Simulation summary

LDA predicts that KNa2BiBr6 (R3) has an electron effective mass of 1.19 electron masses.

GGA-PBEsol predicts that ordered BeHg0.5Zn1.5Te3 (P3m1) has an elastic constant C13 of 30.11 GPa, an elastic constant C33 of 105.6 GPa, an elastic constant C44 of 20.60 GPa, a Poisson's ratio (Hill average) of 0.295, a longitudinal speed of sound in a polycrystal of 3.704 km/s and a transverse speed of sound in a polycrystal of 1.998 km/s.

PET-MAD-S 1.6+D3(BJ) (machine-learned potential) gives Ba2ZnSeO6 (Fm-3m) a volume of 12 Å³ per atom.

SCAN gives Ba4Si2SeS7 (P1) a calculated band gap of 3.3 eV.

GGA-PBEsol predicts that MgHfZnGa (Pmmm) has a density of states within about 0.2 eV of the Fermi level of 0.336 states/eV per atom, a mean Fermi velocity of 6.281 10⁵ m/s, a shear modulus (Hill average) of 61.23 GPa, a Young's modulus (Hill average) of 151.4 GPa, a Poisson's ratio (Hill average) of 0.236 and a longitudinal speed of sound in a polycrystal of 4.642 km/s.

rMS-RPBEl gives Ti2InC MAX phase ((10-10) plane strained biaxially by +2.4%) a density of states within about 0.2 eV of the Fermi level of 0.309 states/eV per atom.

MACE-MPA-0 (machine-learned potential) gives BaAu2HfSe3S (P1) (remark: doubtful: it relaxed to a cell whose proportions differ from the given one's by over 8%) a formation energy of -1.0 eV per atom.

GGA-PBEsol gives CaF2-type PtAl2 (uniaxial strain ε = +1.2% along [111]) (remark: without LO-TO splitting) a highest zone-center phonon of 297 cm⁻¹.

GGA-PBEsol predicts that Cs3NbSe3Te (R3m) has a mean electronic relative permittivity of 4.627, a long-wavelength refractive index (mean over directions) of 2.151 and a birefringence (extraordinary less ordinary index) of 0.004.

mBEEF predicts that Zn2GaAl (C2/m) (at 8 GPa) has a density of states within about 0.2 eV of the Fermi level of 0.280 states/eV per atom and a mean Fermi velocity of 14.22 10⁵ m/s.

HSE06 predicts that Sr2SnO4 (Pbam) has a calculated band gap of 4.2 eV. Measurements on Sr2SnO4 (Cmce) find an optical gap of 4.6 eV (roughly, at an unstated temperature, by optical absorption).

rev-vdW-DF2 gives SnHfSSe3 (Cm) a volume of 25 Å³ per atom.